Within DFT (PBEsol), monoclinic ordered Ta$_{0.5}$Nb$_{0.5}$N (Cm) is found to have a density of states within about 0.2 eV of the Fermi level of 0.254 states/eV per atom. Within DFT (PBEsol), tetragonal NiMo (P4/mmm) (on the lattice of NiFe) is found to have a density of states within about 0.2 eV of the Fermi level of 0.889 states/eV per atom, a mean Fermi velocity of 4.612 10⁵ m/s and a largest spin moment on one atom of 0.000 μB. Within vdW-DF-C09, B2 AgMg is found to have a density of states within about 0.2 eV of the Fermi level of 0.278 states/eV per atom, a mean Fermi velocity of 12.90 10⁵ m/s, a shear modulus (Hill average) of 37.44 GPa, a Young's modulus (Hill average) of 96.55 GPa, an elastic constant C11 of 98.70 GPa and an elastic constant C12 of 65.19 GPa. Measurements on AgMg (Pm-3m) find a C11 of 84 GPa (B2, single crystal, 298 K) and a C12 of 56.35 GPa (single crystal, 300 K, ultrasonic pulse-echo). Within AM05, BaSrMo2O6 (P4/mmm) (remark: doubtful) is found to have a density of states within about 0.2 eV of the Fermi level of 0.352 states/eV per atom. tetragonal Mo$_4$CoPtNi$_2$ (P4/mmm) (on the lattice of Fe4CoPtNi2) was studied in DFT (PBEsol), where its density of states within about 0.2 eV of the Fermi level equals 0.810 states/eV per atom. Within DFT (r2SCAN), tetragonal Cd$_4$SnS$_3$Te$_2$ (I4mm) (at 0.5 GPa) is found to have a density of states within about 0.2 eV of the Fermi level of 0.140 states/eV per atom. cubic Ti$_2$MoNi (Fm$\bar{3}$m) was studied in SCAN, where its density of states within about 0.2 eV of the Fermi level equals 0.460 states/eV per atom and its mean Fermi velocity equals 3.559 10⁵ m/s. Within DFT (PBE), hexagonal TiHfSi (P6$_3$/mmc) (+2.4% biaxial strain in the (0001) plane) (remark: doubtful) is found to have a density of states within about 0.2 eV of the Fermi level of 0.390 states/eV per atom.